Simulation summary

| compound | space group | case | observed | method | remark | result |
|---|---|---|---|---|---|---|
| Bi2O3 | Fd-3m | +1% (111) biaxial strain, out-of-plane dimension fixed | - | rev-vdW-DF2 | - | ΔE vs. the undeformed cell 0.531 meV/atom; ⟨σ_∥⟩ (tension positive) 0.818 GPa |
| Cu3In3Sb2 | Pmm2 | - | - | DFT-LDA | - | crystal density 7.893 g cm⁻³; mean distance to the closest neighbouring atom 2.654 angstrom; cell length a 3.906 angstrom; unit-cell edge length b 5.669 angstrom; c lattice constant 7.398 angstrom; d_avg (In site to first-shell neighbours) 3.218 angstrom |
| MoSSe | Cm | +1% (100) biaxial strain | MoSSe (P3m1): optical gap = 1.78 eV (film, 1 layer, 0 K, photoluminescence of the neutral exciton) | PBE+D3(BJ) | - | computed E_gap 0.62 eV |
| InGaSb2 | P3m1 | -1% uniaxial strain along [11-20] | - | PBE+D3 | - | volume per atom 32.7 Å³ per atom |
| MoWVS6 | - | atomically thin sheet | - | r2SCAN meta-GGA | - | density of states within about 0.2 eV of the Fermi energy 0.406 states/eV per atom |
| TaScB4 | Pmmm | using the ScVB4 cell parameters | - | DFT (PBE) | - | density of states within about 0.2 eV of the Fermi energy 0.107 states/eV per atom |
| NiAgPBr | R3m | - | - | DFT (PBEsol) | - | volume per atom 17.7 Å³ per atom |
| Heusler Co2FeGe | Fm-3m | - | - | DFT (PBEsol) | doubtful | density of states within about 0.2 eV of the Fermi energy 0.827 states/eV per atom; near-E_F spin polarization -53.30 % |